Calculated properties

| Compound | Symmetry | System | Theory | Remark | Result | measured |
|---|---|---|---|---|---|---|
| Mg<sub>3</sub>Ni<sub>2</sub>PdGa<sub>3</sub> | P-6 | uniaxial strain ε = -1% along [11-20] | r²SCAN | - | volume 14.9 Å³ per atom | - |
| AuCu<sub>2</sub>Al | F-43m | - | TM | doubtful: it includes the strain energy of another functional's geometry | energy relative to the P4/mmm structure 11.73 meV/atom | - |
| Na<sub>2</sub>TiN<sub>2</sub> | P-3m1 | at the lattice parameters of Cu<sub>2</sub>TiN<sub>2</sub> | PET-MAD-S 1.6 (machine-learned potential) | doubtful: the result may have an error that comes from the set-up or the analysis | elastic constant C44 63.79 GPa | - |
| ordered K<sub>0.25</sub>Rb<sub>0.75</sub>LiTe | Pmm2, #25 | - | r2SCAN+rVV10+SOC | doubtful: it includes the strain energy of another functional's geometry | energy relative to the I4mm order -0.288 meV/atom | - |
| Ba<sub>2</sub>Se<sub>3</sub> | P-1 | - | GGA-PBEsol | - | bulk modulus 37 GPa | - |
| TaMo3 | Immm | -2% uniaxial strain along [001] | EAM (force field) | - | volume 16.0 Å³ per atom | - |
| Ta<sub>5</sub>C<sub>6</sub> | Cmmm | - | PET-MAD-S 1.6 (machine-learned potential) | - | lowest optical phonon at the zone centre (negative if imaginary) 33.05 cm⁻¹ | - |
| AgInTeSe | Cc | P1 chemical order, 67% hetero-pairs | optPBE-vdW | doubtful: it includes the strain energy of another functional's geometry | energy relative to the I212121 order -4.309 meV/atom | - |
| TiNBr | R-3m | -0.75% biaxial strain in the (0001) plane | r2SCAN+D3(BJ) | - | mean electron mass 1.25 electron masses | - |
| Mg<sub>2</sub>Mn<sub>2</sub>S<sub>3</sub>Te | Cm | up-up-down spin configuration | r²SCAN | - | net moment 0.42 μB per atom | - |
| TlCu<sub>2</sub>InCl<sub>6</sub> | R-3 | uniaxially strained by -2.25% along [11-20], zero transverse strain | HSE | - | computed smallest direct gap 2.939 eV; energy relative to the unstrained cell 2.010 meV/atom; uniaxial stress, positive in tension -0.822 GPa | - |
| Mn2AlIn | P4/mmm | - | SevenNet-0 (machine-learned potential) | - | volume 15.7 Å³ per atom | - |
| C<sub>7</sub>H<sub>4</sub>BrNSe | P2<sub>1</sub> | - | r2SCAN+D3(BJ) | doubtful | hole mass (harmonic mean over directions) 3.747 m_e | - |
| MgPb<sub>3</sub>SnTe<sub>5</sub> | R3m | R3m chemical order, 29% hetero-pairs | GGA-PBEsol | - | computed band gap 0.44 eV | - |
| CO2 | Pa-3 | - | r2SCAN+rVV10 | - | Poisson's ratio (Hill average) 0.305 | Poisson's ratio = 0.26 (80 K) |
| Hf<sub>2</sub>Rh<sub>2</sub>Zn | Immm | at the lattice parameters of Hf<sub>2</sub>Co<sub>2</sub>Zn | GGA-PBEsol | - | reflectance at 589 nm 54.23 %; refractive index at 589 nm 2.469; extinction coefficient at 589 nm 3.089; refractive index at 193 nm 1.547; extinction coefficient at 193 nm 2.085 | - |